Within DFT-r2SCAN, Zr₂₁S₈ (space group I4/m) is found to have an average volume per atom of 20 Å3/atom.
Zr3ZnAl2 (space group P4/mmm) was studied in DFT-r2SCAN, where its average volume per atom equals 19 Å3/atom.
NbVO4 (space group C2) was studied in r2SCAN+U, where its average volume per atom equals 12 Å3/atom.
Mg₂Cr₃TiS₈ (space group R3̄m) was studied in DFT-r2SCAN, where its average volume per atom equals 19 Å3/atom.
Li4MnOF5 (space group C2/m) was studied in r2SCAN+U, where its average volume per atom equals 10 Å3/atom.
Sc₃CoRu₂Ga₃ (space group P6̄2m) was studied in DFT-r2SCAN, where its average volume per atom equals 16 Å3/atom.
Within r2SCAN+U, Rb₃Na₂PuF₉ (space group P3̄m1) is found to have an average volume per atom of 18 Å3/atom.
NaBiP₂S₆ (space group P1) was studied in DFT-r2SCAN, where its average volume per atom equals 23 Å3/atom.
Within r2SCAN+rVV10, C₁₂H₁₃NO₃S (space group P2₁) is found to have an average volume per atom of 10 Å3/atom.
AgHg(SO₄)₂ (space group C2/m) was studied in DFT-r2SCAN, where its average volume per atom equals 13 Å3/atom.
Zr₂CoZn (space group P4/mmm) was studied in DFT-r2SCAN, where its average volume per atom equals 17 Å3/atom.
CaGa₆ (space group P4/mmm) was studied in DFT-r2SCAN, where its average volume per atom equals 20 Å3/atom.
Within DFT-r2SCAN, MgRhZn₄ (space group F4̄3m) is found to have an average volume per atom of 14 Å3/atom.
Within DFT-r2SCAN, La3Ni7Pd2 (space group R-3m) is found to have an average volume per atom of 16 Å3/atom.
Within r2SCAN+rVV10, Rb₂HgSnBr₆ (space group R3̄) is found to have an average volume per atom of 35 Å3/atom.
MgPd₅ (space group C2/m) was studied in DFT-r2SCAN, where its average volume per atom equals 15 Å3/atom.
TiNb₂Ga (space group P4/mmm) was studied in DFT-r2SCAN, where its average volume per atom equals 17 Å3/atom.
Dy(IO3)3·2H2O (space group P-1) was studied in r2SCAN+rVV10, where its average volume per atom equals 12 Å3/atom. Experiment gives it a volume of 13.26 Å³/atom (293 K, diffraction).
Within DFT-r2SCAN, TiNb₂Al (space group P4/mmm) is found to have an average volume per atom of 17 Å3/atom.
HfTiTa₂B₄ (space group Pmm2) was studied in DFT-r2SCAN, where its average volume per atom equals 11 Å3/atom.
Cs₂PuI₂Cl₂ (space group I4/mmm) was studied in r2SCAN+rVV10, where its average volume per atom equals 42 Å3/atom.
NaPbZnCl₅ (space group C2/c) was studied in r2SCAN+rVV10, where its average volume per atom equals 26 Å3/atom.
Within r2SCAN+rVV10, Rb₂ReCl₄F₂ (space group C2/m) is found to have an average volume per atom of 23 Å3/atom.
Within DFT-r2SCAN, CaRh₂Ge (space group P6₃/mmc) is found to have an average volume per atom of 17 Å3/atom.